| crystal | symmetry | system | functional | remark | theoretical band gap [eV] | experimental value |
|---|---|---|---|---|---|---|
| CoZn5 | R32 | - | PBEsol+SOC | - | 0.00 | - |
| K₂TeBr₄I₂ | I4/m | on the lattice of Rb2TeBr4I2 | SOGGA11 | - | 2.30 | - |
| yttrium osmium aluminum boride (YOs₂Al₂B) | P4/mmm | - | HSE06 | - | 0.00 | - |
| triclinic bismuth orthoniobate | - | - | HSE06 | - | 3.84 | optical gap 3.36 eV (at an unstated temperature, by diffuse reflectance, on a polycrystal) |
| Sr6SSe3Te2 | C2/m | - | DSH | - | 3.28 | - |
| aluminum gallium nitride (AlGaN₂) | P3m1 | 1 + 1 superlattice | HSE06 | - | 4.21 | - |
| Ag-Al compound AgAl | Pmma | - | PBEsol+D3(BJ) | - | 0.00 | - |
| tantalum(V) oxide (Ta₂O₅) | Cmmm | at 9 GPa | HSE06 | - | 3.77 | Ta2O5 (phase not stated) at ambient pressure: band gap 3.9 eV |
| Pd-Ni-Ga compound PdNi₂Ga | P4/mmm | -0.8% biaxial strain in the (110) plane | HSEsol | - | 0.00 | - |
| hexagonal Gd2O3 | P-3m1 | -1.2% biaxial strain in the (10-10) plane | HSE06 | doubtful: the k-points may have missed a band edge, or a crossing of bands | 5.50 | unstrained Gd2O3 (Ia-3): band gap 5.4 eV (at an unstated temperature) |
| Cd₂Sn₂SSe₃ | R3m | - | HSE06 | - | 0.32 | - |
| Ir-Rh compound IrRh | P4/mmm | - | N12 | - | 0.00 | - |
| AlZnPS | R3m | -1% biaxial strain in the (10-10) plane | PBE0-1/3 | - | 4.16 | - |
| Ti-Re-Pt compound Ti₃RePt₂ | P4/mmm | - | OFR2 | - | 0.00 | - |
| Cs2Li4AsSb | Pmm2 | - | r²SCAN | - | 1.06 | - |
| HgZnSSe | Cm | - | HSE06 | - | 1.12 | - |